First-principles data

Q: What does optB88-vdW give for Cd3HgZnTe5 (P1)?
A: The CBM effective mass is 0.04 m_e.

Task: estimate the PBEsol+U result for the (100) facet of monoclinic CoNbO4 (C2/m) (17.3 Å film) (remark: doubtful: the cells may differ in a second way, such as a distortion that only some of them made, so their differences needn't come from the stated change).
Answer: calculated band-gap energy 1.38 eV

Task: estimate the DFT (PBEsol) result for Cd-site Sb in orthorhombic CdInAlO4 (Imma) (1 in 4) (remark: doubtful).
Answer: ΔE_sub 1.54 eV

Q: What does PBEsol+D3(BJ) give for a two-dimensional crystal of Mg2Zn2Br7Cl?
A: The EA is 3.23 eV.

Task: estimate the DFT (r2SCAN) result for the (010) facet of orthorhombic NiGe (Pmmn) (10.1 Å film) (remark: doubtful: it includes the strain energy of another functional's geometry).
Answer: γ_surf 1.21 J/m^2

Task: estimate the DFT (PBE) result for monoclinic BaSeS (Cc).
Answer: G_H 12.30 GPa, isotropic Young's modulus in the Voigt–Reuss–Hill (VRH) scheme 32.74 GPa, maximum phonon frequency at Γ (simulation cell) 331.5 cm-1, energy of mixing ΔE_mix (reference states: BaS2 and BaSe2, both in space group C2/c) 19.66 meV atom⁻¹, ν_VRH 0.332 and polycrystalline longitudinal sound velocity 3.370 km/s

Task: estimate the r2SCAN+D4 result for a neutral In-site vacancy in rhombohedral InGaSbBi (R3m) (28-atom cell, from the pure elements) (remark: doubtful: it includes the strain energy of another functional's geometry).
Answer: formation energy E_f 1.20 eV

Task: estimate the SevenNet-0 (machine-learned potential) result for orthorhombic CoFe (Cmmm) (remark: doubtful: it relaxed to a cell whose proportions differ from the given one's by over 8%).
Answer: V/N 11.3 A^3/atom
When CoFe (Pm-3m) is measured, the volume is 11.66 Å³/atom (diffraction).

Task: estimate the DFT (PBEsol) result for the (010) facet of orthorhombic TiVO4 (Cmmm) (6.5 Å film).
Answer: γ_surf 0.34 J/m^2

Task: estimate the PBE+D3 result for the (110) surface of stishovite (SiO2) (P42/mnm) (5.9 Å film).
Answer: EA 3.75 eV
In the lab, SiO2 (amorphous) shows an electron affinity of 0.9 eV (300 K, approximate).

Q: What does DFT (PBE) give for Pb substituting for Al in Ti2NbRu4Al (R-3m) (1 in 4)?
A: The ΔE_sub is 2.81 eV.

Task: estimate the PBE+D3(BJ) result for a two-dimensional crystal of 2H-TaS2 (3 layers).
Answer: density of states N(E) averaged over approximately E_F ± 0.2 eV 0.739 states/eV per atom